Computed values

orthorhombic TaTiSi2 (Immm)
functional: DFT-PBE
density of states within about 0.2 eV of the Fermi energy: 0.479 states/eV per atom
average Fermi velocity: 5.422 10⁵ m/s

hcp Re (P63/mmc), (11-20) surface, 6.9 Å film
functional: r2SCAN+SOC
work function φ: 4.7 eV
experiment: work function = 5.08 eV (single crystal, (11-20) face, clean surface, field emission)

spinel ferrous chromite, neutral Li interstitial (Li_i), 28-atom supercell
functional: DFT-PBEsol
density of states within about 0.4 eV of the Fermi energy: 0.256 states/eV per atom
spin polarization around the Fermi energy: 80.94 %
net magnetic moment of the simulation cell (spin only): 8.999 Bohr magnetons
maximum spin magnetic moment on a single atom: 2.930 Bohr magnetons

ordered Zr0.5Ti0.5Se2, free-standing 2D crystal
functional: DFT-PBE
cell length a: 3.675 angstrom
length of lattice vector b: 6.367 angstrom
average nearest-neighbor distance: 2.606 angstrom
vertical height h between the lowest and highest atoms: 3.181 angstrom
mean separation ⟨d⟩ between selenium and its 3 closest neighbors: 2.637 angstrom

(100) tetragonal Pb3NiP4 surface (I-42m), film thickness 8.9 Å
functional: DFT-PBE
surface energy σ: 0.3 J m⁻²

monoclinic W3NbS5Se3 (Cm), free-standing 2D crystal, 1-layer
functional: PBE+D3(BJ)
E_f: -0.7 eV/atom

L12 Pt3Fe
functional: PET-OMat-S (machine-learned potential)
volume per atom: 15 Å³ per atom
experiment: volume = 14.42 Å³/atom (diffraction)

(110) tetragonal WGeSi surface (I4mm), film thickness 7.0 Å
functional: DFT-PBE
density of states within about 0.2 eV of the Fermi energy: 0.658 states/eV per atom

(100) orthorhombic WTiO5 surface (Pmn21), film thickness 7.6 Å
functional: DFT-r2SCAN
VBM depth below vacuum: 7.3 eV

(11-20) trigonal ordered Mg0.5Cd0.5Te surface (P3m1), film thickness 4.6 Å
functional: HSE06@PBE
VBM depth below vacuum: 6.3 eV

(11-20) rhombohedral ordered Ga0.4Al0.6As0.2Sb0.8 surface (R3m), film thickness 8.6 Å
functional: DFT-PBEsol
average nearest-neighbor distance: 2.589 angstrom
film thickness measured between the outermost atomic centers: 7.240 angstrom
shortest interatomic distance: 2.430 angstrom

ordered Hf0.5Zr0.5S2, free-standing 2D crystal
functional: DFT-PBEsol
E_vac − E_CBM: 5.3 eV

SrNi2As2 (I4/mmm)
functional: RPBE
density of states within about 0.2 eV of the Fermi energy: 0.542 states/eV per atom

ordered Sn0.75Ge0.25Te0.25S0.75Se, free-standing 2D crystal
functional: HSEsol
E_vac − E_CBM: 5.4 eV

anatase titanium(IV) oxide (I41/amd)
functional: PBEsol+U
volume per atom: 12 Å³ per atom
experiment: volume = 11.17 Å³/atom (diffraction)

(110) monoclinic Hf5Sr surface (P2/m), film thickness 11.1 Å
functional: PET-OMat-S (machine-learned potential)
surface energy σ: 1.1 J m⁻²

AlIn3AsSb3 (Amm2)
functional: PBE0
remark: doubtful: it includes the strain energy of another functional's geometry
alloy formation enthalpy from the Amm2 parent compounds Al4AsSb3 and In4AsSb3: 28.20 meV per atom

monoclinic scandium orthotantalate (C2/c), neutral O-site vacancy (V_O) (4-fold site), 24 atoms per supercell, pure elements as reference
functional: SevenNet-0+D3(BJ) (machine-learned potential)
ΔEf: 6.3 eV

Al2AsP (P-4m2), neutral As vacancy, 32-atom cell, from the pure elements
functional: SevenNet-l3i5+D3(BJ) (machine-learned potential)
ΔEf: 3.6 eV

tetragonal Ti2NbHfSr2Ba2O12 (P-4m2)
functional: DFT-PBEsol
volume per atom: 13 Å³ per atom

(110) tetragonal PdFe2Ru surface (P4/mmm), film thickness 6.3 Å
functional: DFT-PBEsol
remark: not the ground state
work function φ: 4.9 eV

CsKY2Cd2N4 (I-42m)
functional: MACE-MPA-0 (machine-learned potential)
GH: 14.10 GPa
polycrystalline Young's modulus (Hill): 37.59 GPa
highest Gamma-point phonon wavenumber of the calculated cell: 483.4 cm⁻¹
alloy formation enthalpy from the P-4m2 parent compounds CsYCdN2 and KYCdN2: 7.194 meV per atom
Poisson's ratio (Voigt–Reuss–Hill average): 0.333

orthorhombic antimony tritelluride (Pnma), free-standing 2D crystal, 1-layer
functional: HSE06@PBE
calculated energy gap: 1.2 eV
experiment: bulk Sb2Te3 (tetradymite, R-3m): band gap = 0.3 eV (298 K)

tetragonal AlCoRuTa (P4mm), substitutional Ni on the Ru site (Ni_Ru), sublattice concentration 1/8
functional: DFT-PBEsol
cell length a: 3.050 angstrom
c-axis length: 5.824 angstrom
average distance from the dopant site to its 14 nearest neighbors: 2.784 angstrom
relative variation of the volume per atom: -0.617 %